Simulation summary

compound & space group & system & theory & volume [Å³ per atom] & measured \\
\hline
hexagonal Zr$_{3}$TiSb$_{2}$As$_{2}$ & P$\bar{6}$m2 & - & SevenNet-0 (machine-learned potential) & 22 & - \\
rhombohedral RbPbCl$_{3}$ (rubidium lead trichloride) & R$\bar{3}$ & +1.6% biaxial strain in the (11-20) plane & GGA-PBEsol & 36 & - \\
tetragonal Sc$_{4}$Zr$_{2}$Al$_{2}$SiC & I4/mmm & -1.2% uniaxial strain along [100] & PET-OMat-S (machine-learned potential) & 21 & - \\
rhombohedral NbVRu$_{3}$Pb$_{2}$ & R3m & - & PET-OMAD-S (machine-learned potential) & 17 & - \\
tetragonal Sr$_{2}$Sc$_{2}$O$_{5}$ & P4/mmm & - & SevenNet-0 (machine-learned potential) & 15 & - \\
rhombohedral CsRb$_{2}$Ag$_{3}$BiSb & R3m & - & optB88-vdW & 34 & - \\
trigonal SrLaZn$_{2}$Si$_{2}$ & P$\bar{3}$m1 & - & SevenNet-l3i5 (machine-learned potential) & 23 & - \\
cubic MnSi$_{2}$ (manganese disilicide) & Fm$\bar{3}$m & - & r²SCAN & 14 & - \\
CoNi4Al5 & P3m1 & at 2 GPa & CHGNet 0.3.0 (machine-learned potential) & 13 & - \\
tetragonal SrNi$_{2}$P$_{2}$ & I4/mmm & -1.2% biaxial strain in the (110) plane & GGA-PBEsol & 16 & - \\
rhombohedral RbCeTe$_{2}$ & R$\bar{3}$m & - & PET-OMat-S (machine-learned potential) & 41 & volume = 39.57 Å³/atom (diffraction) \\
tetragonal Na$_{2}$MnSiSe$_{4}$ & P$\bar{4}$ & - & PET-OMat-S (machine-learned potential) & 27 & - \\